NbMoSe4 in P-3m1, +1.5% uniaxial strain along [11-20], other dimensions held by rev-vdW-DF2 -> DOS near EF (about ±0.4 eV) 0.413 states/eV per atom, E_strain 2.075 meV atom⁻¹, uniaxial stress σ (positive in tension) 2.241 GPa
Zr2TiHfO2 in Cm, No. 8 by EV93 -> DOS near EF (about ±0.4 eV) 0.363 states/eV per atom
Ta2Nb2S7Te in Pm, No. 6, keeping the Nb2Re2S7Te lattice by HSE06+D3(BJ) -> DOS near EF (about ±0.4 eV) 0.427 states/eV per atom
TaCrF6 in P4/mmm, No. 123, P4/mmm-type order, 67% pairs of dissimilar atoms by DFT-r2SCAN -> DOS near EF (about ±0.4 eV) 0.261 states/eV per atom, spin polarisation near the Fermi level -25.35 %, highest spin moment of any atom 3.743 Bohr magnetons
In2Au3Ag3 in C2, No. 5, +3% biaxial strain in (001), no Poisson relaxation by DFT-PBEsol (remark: doubtful) -> DOS near EF (about ±0.4 eV) 0.335 states/eV per atom, E_strain 22.70 meV atom⁻¹
W4HfSi3C8 in P3m1, No. 156, +3% biaxial strain in (0001), no Poisson relaxation by DFT-HSE06 -> DOS near EF (about ±0.4 eV) 0.349 states/eV per atom
Al2Cu6CoPt3 in Cm, No. 8 by r²SCAN+rVV10 -> DOS near EF (about ±0.4 eV) 0.312 states/eV per atom, spin polarisation near the Fermi level -10.78 %, highest spin moment of any atom 1.942 Bohr magnetons
VSe2 in P6_3mc, No. 186, keeping the TaSe2 lattice by vdW-DF2 -> DOS near EF (about ±0.4 eV) 0.500 states/eV per atom, spin polarisation near the Fermi level 16.55 %, highest spin moment of any atom 1.097 Bohr magnetons
Ti6AlGa2N3 in C2/m, C2/m order with 67% unlike pairs by DFT-PBEsol -> DOS near EF (about ±0.4 eV) 0.458 states/eV per atom
InRhFeHf in P-42m, No. 111 by DFT-r2SCAN -> DOS near EF (about ±0.4 eV) 0.267 states/eV per atom, energy relative to the F-43m ordering -2.896 meV atom⁻¹
Ni3Ta in P2_1/m, No. 11 by OFR2 -> DOS near EF (about ±0.4 eV) 0.519 states/eV per atom
Zr2HfN3 in P2_1/m, No. 11 by HSEsol -> DOS near EF (about ±0.4 eV) 0.255 states/eV per atom
MoNbTe4 in P-3m1, No. 164, under biaxial strain of -1% in the (0001) plane by rev-vdW-DF2 -> DOS near EF (about ±0.4 eV) 0.502 states/eV per atom, E_strain 2.470 meV atom⁻¹, mean in-plane stress σ∥ (positive = tensile) -1.316 GPa
Cu4Ge2SeSTe4 in Cm, No. 8 by DFT-HSE06 -> DOS near EF (about ±0.4 eV) 0.161 states/eV per atom
Al8NbTi3 in Cm, No. 8, ε_[010] = +2%, uniaxial by BEEF-vdW -> DOS near EF (about ±0.4 eV) 0.458 states/eV per atom
Hf4CN3 in C2/c, No. 15 by LAK -> DOS near EF (about ±0.4 eV) 0.252 states/eV per atom
AlMn2Si in I4/mmm, No. 139, antiferromagnetic order between adjacent (100) planes by r²SCAN-L -> DOS near EF (about ±0.4 eV) 0.644 states/eV per atom, highest spin moment of any atom 2.377 Bohr magnetons
Cu2Ni3Co3Nb4 in Pm, No. 6, under biaxial strain of -1.6% in the (001) plane by DFT-HSE06 (remark: doubtful: this method may have relaxed the cell to another structure than the given one) -> DOS near EF (about ±0.4 eV) 0.789 states/eV per atom
PbPu3 in P4mm, No. 99 by rev-vdW-DF2 -> DOS near EF (about ±0.4 eV) 3.348 states/eV per atom, highest spin moment of any atom 5.257 Bohr magnetons
Al5InN5Sb in P3m1, No. 156 by r²SCAN+rVV10 -> DOS near EF (about ±0.4 eV) 0.084 states/eV per atom
MnZn in P4/mmm, spins 120° spiral by DFT (LDA) -> DOS near EF (about ±0.4 eV) 1.024 states/eV per atom, highest spin moment of any atom 2.607 Bohr magnetons, E − E(FM start) 106.7 meV per Mn atom; vs measured: Mn0.50Zn0.50 (alloy, β1, CsCl type, Pm-3m): ordered moment = 3.4 μB (for Mn, canted, total Mn moment, neutron diffraction)
Hf4MoSi3 in I4/mcm, -0.8% biaxial strain in the (110) plane by DFT-r2SCAN -> DOS near EF (about ±0.4 eV) 0.482 states/eV per atom, E_strain 2.637 meV atom⁻¹, mean in-plane stress σ∥ (positive = tensile) -3.048 GPa
Cu2USi2 in I4/mmm, No. 139 by DFT-PBEsol -> DOS near EF (about ±0.4 eV) 1.297 states/eV per atom, GH 72.08 GPa, Hill-averaged Young's modulus 185.4 GPa, highest spin moment of any atom 1.929 Bohr magnetons, Poisson's ratio from the Hill-averaged bulk and shear moduli 0.286, vL (polycrystal) 5.103 km/s; vs measured: ordered moment = 2 μB (for U, neutron powder diffraction)
C10H6Cl2AgI4N2 in P-1, on the lattice of C10H6Cl2CuI4N2 by HSE06+D3(BJ) -> DOS near EF (about ±0.4 eV) 0.112 states/eV per atom